{"formula": "MoRh", "sg": "P6̄m2, #187", "case": "(112̄0) facet, 5.5 Å thick", "xc": "PBE", "density of states N(E) averaged over approximately EF ± 0.2 eV [states/eV per atom]": 1.166}
{"formula": "FeSi-type RuSi", "sg": "P213", "case": "neutral H interstitial, 32-atom cell, Si-rich", "xc": "PBE", "remark": "doubtful: it includes the strain energy of another functional's geometry", "formation energy E_f [eV]": 0.91}
{"formula": "cubic perovskite CaSnO3", "sg": "Pm-3m", "xc": "PBE", "a-axis lattice constant [angstrom]": 4.066, "ρ [g/cc]": 5.107, "mean distance to the closest neighbouring atom [angstrom]": 2.202, "average distance between Ca and its 12 nearest neighbours [angstrom]": 2.875, "measured": "a = 3.945 Å (diffraction); CaSnO3 (perovskite type, Pnma): density 5.572 g/cm³ (X-ray cell volume)"}
{"formula": "AlB2-type tantalum diboride", "sg": "P6/mmm, #191", "case": "neutral vacant B site, +0.75% biaxial strain in the (0001) plane, 24-atom supercell", "xc": "PBE", "mean radial displacement of the defect's first coordination shell (positive outward) [angstrom]": -0.012, "maximum atomic displacement in the host lattice [angstrom]": 0.031}
{"formula": "SrLa₂In", "sg": "Fm3̄m, #225", "xc": "PET-MAD-S 1.6 (machine-learned potential)", "stiffness matrix element C11 [GPa]": 32.29, "stiffness matrix element C12 [GPa]": 36.08, "stiffness matrix element C44 [GPa]": 21.79, "Γ-point frequency of the computational cell's topmost phonon branch [1/cm]": 113.6}
{"formula": "tetragonal iron telluride", "sg": "P4/nmm, #129", "case": "2D slab, 1L nanosheet", "xc": "r2SCAN+rVV10", "density of states N(E) averaged over approximately EF ± 0.2 eV [states/eV per atom]": 0.538, "electron spin polarization in an energy window around EF [%]": 49.95, "maximum site-projected spin moment [Bohr magnetons]": 2.590}
{"formula": "SrLa2S2Se2", "sg": "Cc", "xc": "PBEsol", "E_form [eV per atom]": -2.15}
{"formula": "SnGe₂", "sg": "P3m1, #156", "case": "As substitutional on Ge (next to 3 Ge and 1 Sn), 1/16 substitution", "xc": "r2SCAN", "density of states N(E) averaged over approximately EF ± 0.4 eV [states/eV per atom]": 0.115}
{"formula": "Ta₄N₅", "sg": "I4/m, #87", "xc": "PBE", "E_form [eV per atom]": -1.10}
{"formula": "germanium diselenide", "sg": "I4̄2d, #122", "case": "(110) facet, 12.9 Å thick", "xc": "PBE", "EA [eV]": 4.67}
{"formula": "MgZn₃O₄", "sg": "P3m1, #156", "case": "neutral O interstitial, 32-atom supercell, elemental reference states", "xc": "SevenNet-l3i5 (machine-learned potential)", "formation energy E_f [eV]": 2.02}
{"formula": "GaAlP₂", "sg": "P4̄m2, #115", "case": "(100) facet, 5.8 Å thick", "xc": "PBEsol", "remark": "doubtful: it includes the strain energy of another functional's geometry", "surface energy [J m-2]": 1.03}